## cubic Heusler Mn3Ge (No. 225)
HSE06 results
near-Fermi-level density of states (DOS, window half-width ≈ 0.2 eV): 0.271 states/eV per atom
spin polarization near the Fermi level: 34.64 %
max. atomic spin moment ms: 3.468 μB
lab value: Mn3Ge (P63/mmc): ordered moment 2.5 μB (for Mn, roughly, at 100 K, by neutron diffraction, on a powder)

## SrNbNO2 (I4/mcm)
r2SCAN results
volume: 13.0 Å³/atom

## Sr2ScAuO6 (No. 225)
SCAN results
volume: 12.9 Å³/atom

## PtNiSi2 (No. 6), (001) plane strained biaxially by +1.6%
PBEsol results
near-Fermi-level density of states (DOS, window half-width ≈ 0.4 eV): 0.273 states/eV per atom
E_strained − E_unstrained: 5.888 meV atom⁻¹
mean in-plane stress σ∥ (positive = tensile): 4.390 GPa

## A15 Mo3Ge (Pm-3n)
PBEsol+SOC results
remark: doubtful
near-Fermi-level density of states (DOS, window half-width ≈ 0.2 eV): 0.439 states/eV per atom

## Mo4IrRhCo2 (No. 123)
PET-OMat-S (machine-learned potential) results
volume: 13.9 Å³/atom

## PdNiInSn (P4mm), -1.2% uniaxial strain along [001]
HSE06 results
computed bandgap: 0.00 eV

## CaOsF6 (No. 166)
PBEsol results
net magnetization: 0.25 μB per atom

## TlRbK2Cl4 (No. 10)
DD-RSH-CAM results
computed direct band gap: 6.861 eV
50th-percentile optical transition energy: 11.94 eV

## galena (lead sulphide), +1% biaxial (110) strain at constant perpendicular cell length
r2SCAN results
E_strained − E_unstrained: 2.082 meV atom⁻¹
mean in-plane stress σ∥ (positive = tensile): 1.294 GPa

## AlB2-type MnB2 (P6/mmm), +1.12% shear strain between [1-100] and [0001]
r2SCAN results
near-Fermi-level density of states (DOS, window half-width ≈ 0.4 eV): 0.144 states/eV per atom
E_strained − E_unstrained: 0.393 meV atom⁻¹
shearing stress (τ): 1.412 GPa

## Cu2CrBr6 (No. 146), fixed Cu2CrCl6 cell
r²SCAN+rVV10 results
net magnetization: 0.44 μB per atom

## BaSrRu2O6 (Imm2), +0.75% uniaxial strain along [001]
HSE06 results
net magnetization: 0.40 μB per atom

## In4NSb3 (No. 160)
r2SCAN results
computed bandgap: 0.00 eV

## W2MoSe6 (No. 187), (0001) plane strained biaxially by -1.5%
HSE06+D3 results
average electron effective mass: 0.49 m0

## SrCaPt6Al4 (P6/mmm)
PET-MAD-S 1.6 (machine-learned potential) results
arithmetic mean of the Voigt and Reuss shear moduli: 79.78 GPa
Hill-averaged Young's modulus: 198.4 GPa
c11: 224.9 GPa
c12: 64.89 GPa
c13: 75.13 GPa
c33: 288.0 GPa

## ScAsTe (No. 129)
LDA results
bulk modulus B0: 84 GPa

## HfPt2Se3Te3 (No. 8)
r²SCAN+rVV10 results
remark: doubtful: the gap is so narrow that the bands may be inverted
directional harmonic mean hole mass ⟨1/mh*⟩⁻¹: 0.646 m0

## VW7 (No. 123)
PET-OMat-S (machine-learned potential) results
ΔHf: -0.05 eV per atom

## NaGaAsH (No. 186)
PBEsol results
bulk modulus B0: 36 GPa

## VPd3 (No. 194)
HSE06 results
remark: doubtful
volume: 14.8 Å³/atom
lab value: VPd3 (I4/mmm): volume 14.34 Å³/atom (diffraction)

## InZr4TiN4 (No. 8)
PET-OMAD-S (machine-learned potential) results
ΔHf: -1.05 eV per atom

## ScRhGeAl4 (No. 123)
MS0 results
volume: 16.9 Å³/atom

## FePt (iron platinum) (No. 166)
SCAN+rVV10 results
ΔHf: -0.29 eV per atom
lab value: FePt (P4/mmm): formation enthalpy -45.9 kJ/mol (give or take 0.02)